First-principles data

According to r2SCAN+rVV10, gold(I) bromide (AuBr) (space group P42/ncm) has an atomic volume of 27.4 A^3/atom. When AuBr (P42/ncm) is measured, the volume is 28.02 Å³/atom (diffraction).

At the rev-vdW-DF2 level, V2WMoO8 (space group P-6m2) shows an atomic volume of 11.0 A^3/atom.

At the MACE-MPA-0 (machine-learned potential) level, CoSi (space group P63/mmc) (started as wurtzite) shows a formation enthalpy of 0.06 eV/atom. When CoSi (FeSi type, P213) is measured, the formation enthalpy is -24 kcal/mol.

At the r2SCAN+D3(BJ)-ATM level, Al2AsSb (space group P3m1) shows an average electron effective mass of 0.14 mₑ.

At the r2SCAN level, AuBiSe2 (space group R-3m) shows a formation enthalpy of -0.13 eV/atom.

According to r2SCAN, RuFeTe2Se2 (space group P2/m) ((100)-plane biaxial strain: +1.5%, cell clamped out of plane) (remark: doubtful) has a calculated lowest direct band-gap energy E_dir of 0.607 eV.

According to PET-OMat-S (machine-learned potential), alpha-quartz-type iron phosphate (biaxial ε_∥ = -1.5%, (11-20) plane) (remark: not the ground state) has an atomic volume of 14.7 A^3/atom. In the lab, unstrained FePO4 (P3121) shows a volume of 13.94 Å³/atom (diffraction).

According to PBEsol, Hf3ZrN4 (space group C2/m) has an a-axis length of 10.57 Å, a lattice constant b of 3.185 Å, a lattice constant c of 5.521 Å, a crystallographic density D_x of 12.38 g/cm^3, an average nearest-neighbour interatomic distance of 2.238 Å and a lattice angle β of the conventional cell of 100.0 deg.

According to PBE, La2ScAlO6 (space group I4/m) (keeping the Lu2ScAlO6 lattice) has an orientationally averaged effective hole mass (harmonic average) of 0.969 mₑ.

According to PBE, Lu2ZnS4 (space group Fd-3m) (remark: doubtful) has an ε_s of 15.1.

According to MACE-MPA-0 (machine-learned potential), GaInN2 (space group P-4m2) (at 1.5 GPa) (remark: without LO-TO splitting) has a maximum zone-center phonon frequency (no LO-TO splitting) of 616 cm⁻¹.

At the PBE+D3(BJ) level, Cd4SSe2Te (space group P3m1) shows an atomic volume of 29.2 A^3/atom.

According to PBE+D3, wurtzite zinc sulfide (space group P63mc) (biaxial ε_∥ = -2.4%, (0001) plane) has an atomic volume of 18.8 A^3/atom. In the lab, unstrained ZnS (P63mc) shows a volume of 19.81 Å³/atom (diffraction).

According to SevenNet-l3i5 (machine-learned potential), 3C-SiC (space group F-43m) (-3% uniaxial strain along [110]) (remark: without LO-TO splitting) has a maximum zone-center phonon frequency (no LO-TO splitting) of 715 cm⁻¹. When unstrained SiC (3C (zinc blende), F-43m) is measured, the highest zone-centre phonon is 797.5 cm⁻¹ (292 K, FTIR reflectance).

At the optB88-vdW level, Au3Hg2 (space group C2/m) (remark: doubtful: it includes the strain energy of another functional's geometry) shows a formation enthalpy of 0.12 eV/atom.

At the rev-vdW-DF2 level, InB3N4 (space group Pmm2) shows a calculated band gap of 0.00 eV.

At the r2SCAN level, a freestanding sheet of tantalum diselenide (TaSe2) (+1% in-plane biaxial strain) shows a density of states N(E) averaged over approximately E_F ± 0.2 eV of 0.787 states/eV per atom, an E(ε) − E(0) of 3.020 meV per atom and a mean in-plane stress (σ_xx + σ_yy)/2 (negative in compression) of 1.385 N/m.

At the PBEsol level, Sn2GeSi2 (space group R3m) ((0001)-plane biaxial strain: +2%, cell clamped out of plane) shows an average nearest-neighbour interatomic distance of 2.563 Å, a shortest Ge–neighbor distance in the first coordination shell of 2.406 Å and a longest center-to-vertex distance in the Ge coordination polyhedron of 2.675 Å.

According to rSCAN, hexagonal niobium disilicide (biaxial ε_∥ = -3.6%, (0001) plane) has a density of states N(E) averaged over approximately E_F ± 0.2 eV of 0.418 states/eV per atom.

At the PET-OMAD-S (machine-learned potential) level, Sr5Al9 (space group R-3m) (+2% biaxial strain in the (0001) plane) shows an E(ε) − E(0) of 5.794 meV per atom and a mean in-plane stress (negative in compression) of 1.907 GPa.

At the r2SCAN+rVV10 level, Pb2ZrTiO6 (space group Amm2) (remark: doubtful: it includes the strain energy of another functional's geometry) shows a formation enthalpy of -2.72 eV/atom.

At the LDA level, NbSn2S6 (space group P-3m1) (pressure: 4 GPa) shows a calculated band gap of 0.00 eV.

At the HSE03 level, a freestanding sheet of SnAsSe3 (uniaxial strain ε_yy = +2.4%, y in-plane and ⊥ shortest lattice vector) (remark: doubtful: the k-points may have missed a band edge, or a crossing of bands) shows an EA of 4.44 eV.

According to MACE-MPA-0 (machine-learned potential), RuCoNiSi6 (space group P3m1) has an atomic volume of 13.8 A^3/atom.